DFT results

At the PET-OMAD-S (machine-learned potential) level, ordered AgAl0.75Ga0.25S2 (space group C2) shows a Hill-averaged shear modulus GH of 19.25 GPa, a Young's modulus (Voigt–Reuss–Hill average) of 52.95 GPa, a maximum zone-centre vibrational frequency of the computational cell of 437.5 cm-1, a mixing enthalpy with respect to I-42d AgGaS2 and I-42d AgAlS2 of 0.514 meV/atom, a ν_VRH of 0.375 and a polycrystalline longitudinal sound velocity of 4.790 km s⁻¹.
At the DFT-PBEsol level, intermetallic BaSnBi2 (space group Cmcm) shows a Hill-averaged shear modulus GH of 11.18 GPa, a Young's modulus (Voigt–Reuss–Hill average) of 30.62 GPa, a ν_VRH of 0.369, a polycrystalline longitudinal sound velocity of 2.546 km s⁻¹, a transverse wave speed cT in a polycrystalline solid of 1.159 km s⁻¹ and an elastic Debye temperature θD of 120.5 K.
According to SevenNet-l3i5+D3(BJ) (machine-learned potential), LaSeO3F (space group P21/m) has a Hill-averaged shear modulus GH of 14.27 GPa, a Young's modulus (Voigt–Reuss–Hill average) of 38.16 GPa, a ν_VRH of 0.337, a polycrystalline longitudinal sound velocity of 3.764 km s⁻¹, a transverse wave speed cT in a polycrystalline solid of 1.865 km s⁻¹ and an elastic Debye temperature θD of 232.7 K.
At the PET-OMat-S (machine-learned potential) level, Nb3MoAl2C2 (niobium molybdenum aluminum carbide) (space group P3m1) shows a Hill-averaged shear modulus GH of 101.7 GPa, a Young's modulus (Voigt–Reuss–Hill average) of 253.5 GPa, an elastic stiffness c11 of 286.6 GPa, an elastic stiffness c12 of 80.33 GPa, an elastic stiffness c13 of 123.2 GPa and an elastic stiffness c33 of 272.7 GPa.
According to PET-MAD-S 1.6+D3(BJ) (machine-learned potential), HfS3 (hafnium trisulphide) (space group P2_1/m) has a Hill-averaged shear modulus GH of 27.46 GPa, a Young's modulus (Voigt–Reuss–Hill average) of 66.97 GPa and a ν_VRH of 0.220.
According to PET-MAD-S 1.6 (machine-learned potential), TaRuSi (tantalum ruthenium silicide) (space group Pnma) has a Hill-averaged shear modulus GH of 76.64 GPa, a Young's modulus (Voigt–Reuss–Hill average) of 205.2 GPa, a ν_VRH of 0.339, a polycrystalline longitudinal sound velocity of 5.158 km s⁻¹, a transverse wave speed cT in a polycrystalline solid of 2.546 km s⁻¹ and an elastic Debye temperature θD of 348.8 K. Experimentally, TaRuSi (orthorhombic TiFeSi type, Ima2) has a Debye temperature of 296 K (ceramic, calorimetric, low-temperature specific heat).
At the PET-MAD-S 1.6 (machine-learned potential) level, intermetallic ZnIr2Pd5 (space group Imma) shows a Hill-averaged shear modulus GH of 67.23 GPa, a Young's modulus (Voigt–Reuss–Hill average) of 180.7 GPa, a maximum zone-centre vibrational frequency of the computational cell of 220.9 cm-1, a ν_VRH of 0.344, a polycrystalline longitudinal sound velocity of 4.471 km s⁻¹ and a transverse wave speed cT in a polycrystalline solid of 2.181 km s⁻¹.
At the MACE-MPA-0 (machine-learned potential) level, MgPb3TeS2Se (space group P1) shows a Hill-averaged shear modulus GH of 14.01 GPa, a Young's modulus (Voigt–Reuss–Hill average) of 34.76 GPa, a maximum zone-centre vibrational frequency of the computational cell of 229.2 cm-1, a mixing enthalpy with respect to Cm MgPb3S3Se and Cm MgPb3Te3Se of 29.99 meV/atom, a ν_VRH of 0.240 and a polycrystalline longitudinal sound velocity of 2.482 km s⁻¹.
According to PET-MAD-S 1.6 (machine-learned potential), Sc6As2PSb2Bi (space group C2/m) has a Hill-averaged shear modulus GH of 50.43 GPa, a Young's modulus (Voigt–Reuss–Hill average) of 124.4 GPa, a maximum zone-centre vibrational frequency of the computational cell of 283.7 cm-1, a mixing enthalpy with respect to C2/m Sc6As3Sb2Bi and C2/m Sc6P3Sb2Bi of -0.944 meV/atom, a ν_VRH of 0.234 and a polycrystalline longitudinal sound velocity of 5.144 km s⁻¹.
According to PET-OMAD-S (machine-learned potential), BaLa2Ru6Sb6 (space group Fmmm) has a Hill-averaged shear modulus GH of 40.97 GPa, a Young's modulus (Voigt–Reuss–Hill average) of 108.3 GPa, a maximum zone-centre vibrational frequency of the computational cell of 250.2 cm-1, a mixing enthalpy with respect to I4/mmm BaRu2Sb2 and I4/mmm LaRu2Sb2 of 11.43 meV/atom, a ν_VRH of 0.322 and a polycrystalline longitudinal sound velocity of 4.204 km s⁻¹.
At the PET-OMAD-S (machine-learned potential) level, YZr2Ga (space group Cmcm) shows a Hill-averaged shear modulus GH of 28.48 GPa, a Young's modulus (Voigt–Reuss–Hill average) of 75.15 GPa, a ν_VRH of 0.319, a polycrystalline longitudinal sound velocity of 4.154 km s⁻¹, a transverse wave speed cT in a polycrystalline solid of 2.141 km s⁻¹ and an elastic Debye temperature θD of 251.8 K.
At the SevenNet-l3i5 (machine-learned potential) level, LiSc2BiO6 (space group R3) shows a Hill-averaged shear modulus GH of 52.47 GPa, a Young's modulus (Voigt–Reuss–Hill average) of 134.8 GPa, an elastic stiffness c11 of 190.7 GPa, an elastic stiffness c12 of 84.62 GPa, an elastic stiffness c13 of 58.92 GPa and an elastic stiffness c33 of 161.3 GPa.